crystal; symmetry; system; experiment; theory; remark; result
monoclinic PbCdBr2I2; C2/m, monoclinic; -; -; LDA; -; hole mass (harmonic mean over directions) 0.783 m_e
monoclinic In2Ga2SSe3; Pm, monoclinic; -; -; r2SCAN+D3(BJ); -; bulk modulus 28 GPa
M'-type GdTaO4; -; -; -; PBEsol; -; largest spin moment on one atom 6.870 μB
Ti6ZnAs2; P-62m; (10-10) surface, 5.9 Å film; -; r2SCAN; -; "mean distance to the nearest neighbour 2.574 Å; distance between the film's outermost nuclei 4.222 Å; shortest distance between two atoms 2.532 Å"
Ga3N2P; P31m; (10-10) surface, 5.1 Å film; -; PBEsol; -; electron affinity 4.57 eV
tetragonal TaO2; I4_1/a, tetragonal; substitutional vanadium impurity at the Ta site, substituted fraction x = 1/8; TaO2 (P42/mnm): band gap 0.3 eV (film, spectroscopic ellipsometry); HSE06; doubtful: the moment doesn't fit the electron count, so bands are partly filled on this k-mesh; "calculated widest gap near the Fermi level 2.319 eV; calculated gap between filled and empty levels 0.000 eV; net spin moment of the cell 2.75 μB; largest spin moment on one atom 2.534 μB"
tetragonal ScAg5; P4/mmm, tetragonal; Zn_Ag (next to 9 Ag and 1 Sc), substituted fraction x = 1/20; -; optB88-vdW; -; density of states within about 0.4 eV of the Fermi level 0.458 states/eV per atom
rhombohedral Sc4RhInGa2; R-3m, rhombohedral; (11-20) face, 9.5 Å thick layer; -; r2SCAN; -; "mean distance to the nearest neighbour 2.756 Å; distance between the film's outermost nuclei 7.738 Å; shortest distance between two atoms 2.595 Å"
Hf2ZrSnSe8; P2/m; Cl substituting for Se (site 2 of 4), 1 in 16; -; rVV10; -; density of states within about 0.4 eV of the Fermi level 0.158 states/eV per atom
tetragonal TbIr2Ge2; P4/nmm, tetragonal; (100) face, 8.3 Å thick layer; -; PBEsol; -; "density of states within about 0.2 eV of the Fermi level 1.747 states/eV per atom; spin polarisation near the Fermi level -75.09 %; largest spin moment on one atom 5.843 μB"
tetragonal HfGaAl; P4/nmm, tetragonal; (001) face, 7.0 Å thick layer; -; PBEsol; -; work function 4.18 eV
cubic Mg4TeS3O16; P-43m, cubic; -; -; HSE06; -; median energy of the optical transitions 14.16 eV